DFT results

We ran DFT-LDA on tetragonal YNbO4 (space group I41/a) (remark: doubtful: it includes the strain energy of another functional's geometry) and found that its formation energy from the elements is -3.55 eV/atom. We ran hybrid DFT (HSE06) on rhombohedral Zr₆AlC (space group R3̄) and found that its formation energy from the elements is -0.34 eV/atom. When tetragonal W₂SO₅ (space group P4mm) is calculated with DFT (PBEsol), the formation energy from the elements is -1.81 eV/atom. We ran hybrid DFT (HSE06) on monoclinic MgZn₂SbAs (space group C2/m) (remark: doubtful: it includes the strain energy of another functional's geometry) and found that its formation energy from the elements is -0.30 eV/atom. When hexagonal ScHf₂B₆ (space group P6/mmm) is calculated with DFT (PBEsol), the formation energy from the elements is -1.05 eV/atom. When tetragonal ordered Mg₀.₂Cd₀.₈O (space group I4̄) is calculated with DFT (PBEsol), the formation energy from the elements is -1.33 eV/atom. We ran DFT (r2SCAN) on hexagonal AlN (aluminum nitride) (space group P6₃/mmc) and found that its formation energy from the elements is -1.29 eV/atom. Measurements on AlN (hexagonal, P63mc) find a formation enthalpy of -318.6 kJ/mol. We ran TPSS on rhombohedral NaZr₂BiTe₂ (space group R3̄m) (remark: doubtful: it includes the strain energy of another functional's geometry) and found that its formation energy from the elements is -0.72 eV/atom. When CoCu2 (space group C2/m) is calculated with DFT (PBEsol), the formation energy from the elements is 0.16 eV/atom. We ran DFT (PBEsol) on trigonal HfFe₅S₆ (space group P3̄1m) (remark: not the ground state) and found that its formation energy from the elements is -0.59 eV/atom. We ran revTPSS on trigonal ordered W₀.₅Mo₀.₅Se₁.₂₅Te₀.₇₅ (space group P3m1) (remark: doubtful: it includes the strain energy of another functional's geometry) and found that its formation energy from the elements is -0.44 eV/atom. We ran DFT (r2SCAN) on orthorhombic perovskite MgTiO3 (space group Pnma) and found that its formation energy from the elements is -3.16 eV/atom. When MgTiO3 (R-3) is measured, the formation enthalpy is -1570 kJ/mol (298 K, Kubaschewski's thermochemical tables).